First-principles data

Compound, Symmetry, Case, Method, Remark, Result, expt.
NaLiSc2Se4 (sodium lithium scandium selenide), P4/mmm, -, DFT (PBE), -, formation energy -1.42 eV per atom, -
Ni2Pd2SiGe3, Pm, "biaxial ε_∥ = -3%, (001) plane", SevenNet-0 (machine-learned potential), -, "energy relative to the unstrained cell 9.781 meV/atom; mean in-plane stress, positive in tension -3.515 GPa", -
MnNiAlSn intermetallic, F-43m, -, DFT (PBE), -, density of states within about 0.2 eV of the Fermi level 0.685 states/eV per atom; mean Fermi velocity 3.043 10⁵ m/s; spin polarisation near the Fermi level -58.38 %; largest spin moment on one atom 3.245 μB, -
GaIn3N4 (gallium indium nitride), Pm, "(001)-plane biaxial strain: +2%, cell clamped out of plane", DFT (PBE), -, "energy relative to the unstrained cell 10.31 meV/atom; mean in-plane stress, positive in tension 5.478 GPa", -
InS, I4/mcm, -, DFT (PBE), -, volume 26.5 Å³ per atom, InS (Pnnm): volume 23.29 Å³/atom (diffraction)
Nb3WO8, Immm, at 20 GPa, DFT (PBEsol), -, volume 10.8 Å³ per atom, -
Sn7GeO8, Cm, -, rev-vdW-DF2, -, electron effective mass 0.33 electron masses, -
CsCl-type CoSi, Pm-3m, -, HSE06 hybrid DFT, -, magnetic moment 0.47 μB per atom, -
AgLi3Cl3Br, I4mm, +2% uniaxial deformation along [110], DFT (PBE), -, lattice constant a 5.233 Å; lattice constant c 11.95 Å; density 3.197 g/cm³; mean distance to the nearest neighbour 2.529 Å; shortest distance from Cl to its first shell of neighbours 2.401 Å; mean transverse strain -0.949 %, -
GeZrO4, P2_1/c, -, HSE06@PBE, -, calculated band gap 4.11 eV, -
Mo3WS4Se4, Pm, "biaxial ε_∥ = +2%, (001) plane", HSE06@PBE, -, calculated smallest direct gap 1.428 eV, -
Pr2MnTiO6 (praseodymium manganese titanium oxide), Fm-3m, -, PBEsol+U, not the ground state, magnetic moment 0.90 μB per atom, -
Ta2VC3 (tantalum vanadium carbide), Immm, "biaxial ε_∥ = -2.4%, (001) plane", r2SCAN+rVV10, -, density of states within about 0.2 eV of the Fermi level 0.400 states/eV per atom, -
Bi2STe2, R3m, at 4.5 GPa, LDA (VWN), -, calculated smallest direct gap 0.386 eV, "Bi2STe2 (R-3m) at ambient pressure: band gap 0.22 eV (polycrystal, from the Seebeck coefficient against temperature)"
HgCdPCl, Pmm2, -, PBE+D3(BJ), -, volume 28.1 Å³ per atom, -
CsBiF4 (cesium bismuth fluoride), R-3m, -, DFT (PBEsol), doubtful, electron effective mass 1.22 electron masses, -
ScCd intermetallic, Pm-3m, keeping the ScRu lattice, SCAN, -, density of states within about 0.2 eV of the Fermi level 0.811 states/eV per atom; mean Fermi velocity 3.987 10⁵ m/s, -
RbCuMgF4 (rubidium copper magnesium fluoride), P4/mmm, -, SevenNet-0 (machine-learned potential), -, lowest optical phonon at the zone centre (negative if imaginary) -49.87 cm⁻¹, -
CdPbSTe, R3m, -, SCAN, -, electron effective mass 0.19 electron masses, -
Sr2ZrHfO6 (strontium zirconium hafnium oxide), P4/mmm, -, DFT-LDA, -, electron effective mass 0.48 electron masses, -
AuCu3Sn4 intermetallic, C2/m, -, PW91+SOC, -, density of states within about 0.2 eV of the Fermi level 0.320 states/eV per atom, -
KTaS3 (potassium tantalum sulfide), R3c, -, PET-OMAD-S+D3(BJ) (machine-learned potential), doubtful, formation energy -1.16 eV per atom, -
MgCd2HgTe4 (magnesium cadmium mercury telluride), Pm, -, GLLB-SC, -, calculated smallest direct gap 1.295 eV, -
spinel CdIn2O4, Fd-3m, -, vdW-DF-cx, -, volume 14.2 Å³ per atom, volume 13.75 Å³/atom (diffraction)
W2MoTaS8 (tungsten molybdenum tantalum sulfide), P-6m2, -, r2SCAN meta-GGA, doubtful: it includes the strain energy of another functional's geometry, formation energy -0.97 eV per atom, -
AlInPSb, P-4m2, -, DFT (PBEsol), -, elastic constant C44 36.78 GPa; Poisson's ratio (Hill average) 0.288; Vickers hardness (empirical estimate) 4.464 GPa; longitudinal speed of sound in a polycrystal 4.684 km/s; transverse speed of sound in a polycrystal 2.556 km/s; elastic Debye temperature 282.8 K, -
LuAl3C3 (lutetium aluminum carbide), P6_3/mmc, keeping the ScAl3C3 lattice, DFT (PBEsol), -, shear modulus (Hill average) 158.1 GPa; Young's modulus (Hill average) 376.2 GPa; elastic constant C11 416.9 GPa; elastic constant C12 119.9 GPa; elastic constant C13 93.04 GPa; elastic constant C33 378.4 GPa, -
Cs2Ni4O7 (cesium nickel oxide), P-31m, -, PBE+U, -, formation energy -0.94 eV per atom, -
K2Te, Fm-3m, -, AM05, -, volume 45.7 Å³ per atom, volume 45.15 Å³/atom (diffraction)
CuFeSe2 (copper iron selenide), P-42m, -, PET-OMat-S (machine-learned potential), not the ground state, formation energy -0.13 eV per atom, -
Hf4P2Se3OCl2, -, 2D sheet, HSE06@PBE, -, calculated band gap 1.00 eV, -
HfTi2MoN4 (hafnium titanium molybdenum nitride), P3m1, at p = 1.5 GPa, DFT (PBEsol), -, volume 9.9 Å³ per atom, -